Computed values

| crystal | symmetry | system | measured | functional | volume [Å³ per atom] |
|---|---|---|---|---|---|
| MgO | Fm-3m | - | volume 9.34 Å³/atom (diffraction) | PBE+D3 | 9.5 |
| Ga2AlSb3 | I-4m2 | - | - | PET-MAD-S 1.6+D3(BJ) (machine-learned potential) | 28.6 |
| ordered AlP0.25Sb0.75 | #160 | - | - | PBE+D3 | 27.4 |
| L12 scandium trialuminide | #221 | - | - | revTPSS | 16.9 |
| Ba2N | R-3m | - | volume 35.03 Å³/atom (293 K, diffraction) | r2SCAN meta-GGA | 35.6 |
| Pd2AuInSn | #156 | - | - | BLYP | 21.6 |
| LaZn | #221 | at 4 GPa | LaZn (Pm-3m) at ambient pressure: volume 26.37 Å³/atom (diffraction) | DFT (PBE) | 25.2 |
| metallic silver | #225 | at 1.5 GPa | Ag (Fm-3m) at ambient pressure: volume 16.87 Å³/atom (diffraction) | MEAM (force field) | 16.7 |
| alpha-elemental tin | #227 | -1.6% uniaxial strain along [110] | unstrained Sn (Fd-3m): volume 34.19 Å³/atom (diffraction) | r2SCAN meta-GGA | 35.1 |
| LiAg3Cl4 | #221 | - | - | DFT (PBEsol) | 19.7 |
| tetragonal platinous sulfide | - | at 16 GPa | PtS (P42/mmc) at ambient pressure: volume 18.36 Å³/atom (diffraction) | DFT (PBEsol) | 16.6 |
| cubic gallium monophosphide | - | +2.4% biaxial strain in the (001) plane | unstrained GaP (F-43m): volume 20.24 Å³/atom (diffraction) | DFT (PBEsol) | 20.6 |
| ferroelectric sodium nitrite | - | - | volume 13.92 Å³/atom (diffraction) | DFT (PBE) | 14.3 |
| yttrium hexaboride | #221 | - | - | PET-OMat-S (machine-learned potential) | 9.8 |
| LuPd3 | Pm-3m | - | volume 16.35 Å³/atom (diffraction) | DFT-LDA | 15.7 |
| L12 Pt3In | - | -0.5% biaxial strain in the (001) plane | unstrained Pt3In (Pm-3m): volume 15.86 Å³/atom (diffraction) | r2SCAN meta-GGA | 16.1 |